Computed values

Task: estimate the HSE06 hybrid DFT result for the Zr-Ni-Sn compound ZrNiSn (space group P63mc) (on the lattice of ZrPdSn).
Answer: calculated band gap 0.00 eV
Experiment gives unstrained ZrNiSn (F-43m) a band gap of 0.46 eV (activation of high-temperature resistivity).

Q: What does HSE06 hybrid DFT give for the Ag-Zn-Ga compound Ag2ZnGa (space group Cmmm) (remark: doubtful: it relaxed to a cell whose proportions differ from the given one's by over 8%)?
A: The calculated band gap is 0.00 eV.

Q: What does LDA (VWN) give for the Hf-Zr-Rh-Cu compound Hf3Zr3Rh4Cu2 (space group I4/mmm)?
A: The calculated band gap is 0.00 eV.

Task: estimate the DSH+SOC result for Ba2Te2SeS (space group P1) (+1.2% biaxial strain in the (001) plane).
Answer: calculated band gap 1.59 eV

Task: estimate the HLE17 result for beta-ZrSi (space group Cmcm) (-1.2% uniaxial strain along [010]).
Answer: calculated band gap 0.00 eV
Experimentally, unstrained ZrSi (B27, Pnma) has a band gap of 0 eV (metallic, no gap).

Q: What does DFT (PBEsol) give for InAlPAs (space group R3m)?
A: The calculated band gap is 1.15 eV.

Q: What does r2SCAN meta-GGA give for Sn3SeS (space group Cmcm)?
A: The calculated band gap is 0.00 eV.

Q: What does SG4 give for Pt3Cd (space group Pm-3m)?
A: The calculated band gap is 0.00 eV.

Task: estimate the DFT (PBEsol) result for hexagonal Mn3Ge (space group P63/mmc) (+2.4% biaxial strain in the (11-20) plane, other dimensions held).
Answer: calculated band gap 0.00 eV
As measured, unstrained Mn3Ge (phase not stated) has a band gap of 0 eV (a metal, no gap).

Task: estimate the HSE06 hybrid DFT result for Rb2AgF3 (rubidium silver fluoride) (space group Immm).
Answer: calculated band gap 4.10 eV

Task: estimate the GAM result for V2Al (space group Cmcm).
Answer: calculated band gap 0.00 eV

Q: What does HSE06 hybrid DFT give for In3Se2S2 (space group C2/m) (-4.5% biaxial strain in the (001) plane, other dimensions held)?
A: The calculated band gap is 0.00 eV.

Q: What does HSE12s give for BaSr3Ti4O12 (space group P4/mmm)?
A: The calculated band gap is 3.53 eV.
Experiment gives Ba0.25Sr0.75TiO3 (alloy, Pm-3m) a band gap of 3.4 eV (film, UV-vis spectrophotometry).

Q: What does evGW@r2SCAN give for Cu3Ga3SiSe8 (space group P-4)?
A: The calculated band gap is 1.83 eV.

Task: estimate the rev-vdW-DF2 result for LiCuGa2Se4 (lithium copper gallium selenide) (space group I-4).
Answer: calculated band gap 0.65 eV

Task: estimate the HSEsol+SOC result for YRh3P (yttrium rhodium phosphide) (space group I4mm).
Answer: calculated band gap 0.00 eV

Task: estimate the HSE06 hybrid DFT result for Ga3AlPBiAs2 (space group Pm).
Answer: calculated band gap 0.43 eV

Task: estimate the HSE06+D3(BJ) result for stibnite Sb2S3 (space group Pnma).
Answer: calculated band gap 1.83 eV
Measurements on Sb2S3 (Pnma) find a band gap of 1.72 eV (stibnite).

Q: What does HSE06 hybrid DFT give for Nb2TiC3 (niobium titanium carbide) (space group Immm)?
A: The calculated band gap is 0.00 eV.

Q: What does HSE06 hybrid DFT give for LaTeO3F (space group P-1) (+1% uniaxial strain along [100], other dimensions held)?
A: The calculated band gap is 5.12 eV.

Q: What does TPSS give for ordered Si0.375Ge0.625 (space group Amm2)?
A: The calculated band gap is 0.30 eV.

Q: What does PBEsol+SOC give for LuMn2O6 (space group P-31m)?
A: The calculated band gap is 0.00 eV.

Task: estimate the HSE06 hybrid DFT result for CuGe2Bi3 (space group Imm2).
Answer: calculated band gap 0.00 eV

Q: What does r2SCAN meta-GGA give for HfTiZnGa (space group I-4m2)?
A: The calculated band gap is 0.00 eV.

Task: estimate the HSE06 hybrid DFT result for La4CuAu2Ge (lanthanum copper gold germanide) (space group Pmm2).
Answer: calculated band gap 0.00 eV

Task: estimate the DD-RSH-CAM result for Zn2Mg2SeTe3 (space group R3m).
Answer: calculated band gap 2.96 eV

Q: What does HSE06+D3(BJ) give for α-NSe (at 1 GPa)?
A: The calculated band gap is 2.82 eV.

Q: What does rVV10 give for MgAu2F8 (magnesium gold fluoride) (space group C2/m) (-4.5% biaxial strain in the (001) plane)?
A: The calculated band gap is 1.67 eV.

Q: What does vdW-DF give for CsLiZn2P2 (cesium lithium zinc phosphide) (space group P-3m1)?
A: The calculated band gap is 0.88 eV.

Q: What does DD-r2SCANH give for CsLuCdBr6 (space group P312)?
A: The calculated band gap is 6.43 eV.

Task: estimate the HSE06 hybrid DFT result for MgCdB4C4 (space group P2/m).
Answer: calculated band gap 1.40 eV

Q: What does HISS give for VTiSiC3 (space group P3m1)?
A: The calculated band gap is 0.00 eV.